[rVV10] Mo4Se6TeS (P1, no. 1): mean atomic volume = 22 A^3/atom
[optB88-vdW] Ga7Te10 (R32) (remark: doubtful: it includes the strain energy of another functional's geometry): heat of formation = -0.3 eV atom⁻¹; vs observed: formation enthalpy = -958 kJ/mol (relying on a tabulated enthalpy of Ga₂Te₃, at 298 K, by the electromotive force method)
[DFT (r2SCAN)] Nb3B4 (C2/m), Cd substituting for Nb (7-fold site), 1 in 15: substitution energy = 3.9 eV
[DFT (r2SCAN)] InGa6As3Sb4 (Imm2, no. 44), neutral Sb monovacancy (V_Sb) (site 1 of 4), supercell of 28 atoms: mean outward relaxation of the nearest neighbours around the defect = -0.503 Å, maximum displacement of a host atom from its unrelaxed position = 1.749 Å